Computed values

compound  space group  system  method  remark  result  observed
orthorhombic uranium trioxide  P2_12_12_1, no. 19  -  SevenNet-l3i5 (machine-learned potential)  -  mean atomic volume 13.9 Å³ per atom  UO3 (Pm-3m): volume 17.82 Å³/atom (diffraction)
tetragonal Sc4Co  I4/m, no. 87  -  GGA-PBEsol  -  D(E) averaged from about 0.2 eV below to about 0.2 eV above EF 1.215 states/eV per atom  -
tetragonal Rb4OBr2(100) surface  I4/mmm, no. 139  film 10.8 angstroms in thickness  HSE03  -  conduction band minimum below the vacuum level 1.38 eV  -
tetragonal SrYO2I  I4mm, no. 107  -  r²SCAN  -  lattice parameter a 4.108 Å; unit-cell edge length c 13.48 Å; calculated density 4.899 g/cm³; average nearest-neighbor distance 2.542 Å; average distance between Y and its 4 nearest neighbours 2.202 Å  -
VMnIr2  P4/mmm  -  r²SCAN+rVV10  doubtful  D(E) averaged from about 0.4 eV below to about 0.4 eV above EF 0.812 states/eV per atom; spin polarisation in the vicinity of the Fermi level -37.04 %; maximum local spin moment 3.206 Bohr magnetons  -
Bi2Sb2S3Se3  -  neutral point defect S_Bi (3-fold site) in a sheet, 30-atom simulation cell  r²SCAN  doubtful  ionisation energy 5.78 eV  -
tetragonal BaRh2GeP  I4mm, no. 107  -  PET-OMat-S (machine-learned potential)  -  ΔHf -0.89 eV per atom  -
monoclinic Y6C2NTe3(010) surface  C2/m, no. 12  film 11.3 angstroms in thickness  HSE  -  calculated VBM–CBM gap 0.00 eV  -
orthorhombic HgZn3SeTe3  Amm2, no. 38  point defect In_Zn (next to 1 Se and 3 Te), 1 in every 12 substituted  r²SCAN  -  ΔE_sub 0.94 eV  -
15R-silicon carbide  R3m, no. 160  point defect Se_Si (site 3 of 5), 1 in every 35 substituted  r²SCAN+D4  -  ΔE_sub 6.56 eV  -
monoclinic In5GaAs2Sb4  Pm, no. 6  neutral point defect As_Sb (site 1 of 4), 24-atom simulation cell  BEEF-vdW  -  D(E) averaged from about 0.4 eV below to about 0.4 eV above EF 0.499 states/eV per atom  -
orthorhombic MgHg2Se3(010) surface  Imm2, no. 44  film 12.9 angstroms in thickness  GGA-PBEsol  -  ionisation energy 5.73 eV  -
hexagonal DyCuAl  P-62m, no. 189  -  HSE  -  calculated VBM–CBM gap 0.00 eV  -
tetragonal PdTl2(101) surface  I4/mcm, no. 140  film 6.5 angstroms in thickness  GGA-PBEsol  -  specific surface energy 0.64 J/m^2  -
hexagonal yttrium indium oxide  P6_3cm, no. 185  -  r²SCAN+rVV10  -  ΔHf -2.92 eV per atom  -
monoclinic SiSn  Pm, no. 6  point defect Bi_Sn (site 3 of 6), 1 in every 12 substituted  r²SCAN+SOC  doubtful  ΔE_sub 0.83 eV  -
rhombohedral TaCo2Ni(0001) surface  R-3m, no. 166  film 6.2 angstroms in thickness  r²SCAN  -  D(E) averaged from about 0.2 eV below to about 0.2 eV above EF 0.681 states/eV per atom; spin polarisation in the vicinity of the Fermi level -67.82 %; maximum local spin moment 1.140 Bohr magnetons  -
monoclinic Y6As5Bi(010) surface  C2/m, no. 12  film 12.4 angstroms in thickness  optB88-vdW  -  D(E) averaged from about 0.2 eV below to about 0.2 eV above EF 0.155 states/eV per atom  -
hexagonal RhZn2Ga  P6_3/mmc, no. 194  -  GGA-PBEsol  -  calculated VBM–CBM gap 0.00 eV  -
L12 TaRh3  Pm-3m, no. 221  point defect Ag_Ta, 1 in every 8 substituted  PET-OMat-S (machine-learned potential)  -  ΔE_sub 3.50 eV  -
rhombohedral scandium(III) telluride(11-20) surface  R-3, no. 148  film 10.6 angstroms in thickness  HSE  -  calculated VBM–CBM gap 1.30 eV  -
cubic niobium monoxide  Pm-3m, no. 221  -  HISS  -  D(E) averaged from about 0.4 eV below to about 0.4 eV above EF 0.198 states/eV per atom  -
P4N6O  Pnnm  (010) surface, 10.3 Å film  HSE  -  specific surface energy 1.18 J/m^2  -
MgHfZn2  Fm-3m  Li substituting for Mg, 1 in 8  GGA-PBEsol  -  D(E) averaged from about 0.4 eV below to about 0.4 eV above EF 0.313 states/eV per atom  -
Al5As4Sb  Cm  Si substituting for As (site 2 of 2), 1 in 12  r²SCAN  -  lattice parameter a 7.070 Å; lattice parameter b 20.44 Å; unit-cell edge length c 4.072 Å; mean dopant–neighbour distance over the 4 closest atoms 2.428 Å; volumetric strain based on volume per atom 0.136 %  -
cubic CoMg4  Pm-3m, no. 221  -  HSE  -  calculated VBM–CBM gap 0.00 eV  -
orthorhombic Ir5Pt(100) surface  Cmmm, no. 65  film 7.7 angstroms in thickness  HSE  doubtful  D(E) averaged from about 0.2 eV below to about 0.2 eV above EF 1.103 states/eV per atom  -
La2Cu3ZnAl4  P-4m2  neutral Al vacancy (site 2 of 3), 30-atom cell, from the pure elements  GGA-PBEsol  -  formation enthalpy 2.32 eV  -
tetragonal ScRuCoP2(100) surface  I-4m2, no. 119  film 7.6 angstroms in thickness  MS0  -  D(E) averaged from about 0.2 eV below to about 0.2 eV above EF 0.570 states/eV per atom  -
tetragonal TaRuCo2(100) surface  I4/mmm, no. 139  film 3.7 angstroms in thickness  r²SCAN  -  magnetization M 0.68 μB/atom  -
orthorhombic NbNiSi(001) surface  Pnma, no. 62  film 14.0 angstroms in thickness  SG4  -  calculated VBM–CBM gap 0.00 eV  -
Sn4As3S  Cmmm  neutral Sn-on-As antisite (site 1 of 2), 32-atom cell  GGA-PBEsol  -  D(E) averaged from about 0.4 eV below to about 0.4 eV above EF 0.424 states/eV per atom  -